[HSE06+D3] NiBa3Sb2O9 (#186): a = 5.736 angstrom, lattice constant c = 14.171 angstrom; vs measured: a = 5.837, c = 14.392 Å (hexagonal elpasolite, X-ray diffraction)
[PBE, Reuss's bound, as under hydrostatic pressure] cerium rhodium arsenide (CeRhAs) (#62): bulk modulus K = 90 GPa; vs measured: bulk modulus 70 GPa (250 K, synchrotron powder XRD in a diamond anvil cell to 2.5 GPa)
[DFT (PBE)] Bi12GeO20 (I23): C33 = 103 GPa, C44 = 21.3 GPa, C66 = 21.3 GPa; vs measured: C44 25.5 GPa (cubic, single crystal)
[r²SCAN+rVV10] wurtzite ZnS: bulk modulus K = 81 GPa; vs measured: bulk modulus 76 GPa (single crystal)
[vdW-DF2] Rb(H2SeO3)(HSeO3) (P212121): a = 6.037 angstrom, length of lattice vector b = 6.475 angstrom, lattice constant c = 18.132 angstrom; vs measured: a = 5.919, b = 6.252, c = 17.951 Å (diffraction, on the paper's own axes)
[B3LYP] Mn4Nb2O9 (P-3c1) (remark: of the electrons alone, at long wavelengths): refractive index = 2.16, birefringence δ = 0.0851
[r²SCAN+D4] α-Cr2O3: a = 4.929 angstrom, lattice constant c = 13.605 angstrom; vs measured: a = 4.959, c = 13.593 Å (powder XRD)
[rVV10] Cr3Si-type AlMo3: a = 5.001 angstrom; vs measured: a = 4.95 Å (A15)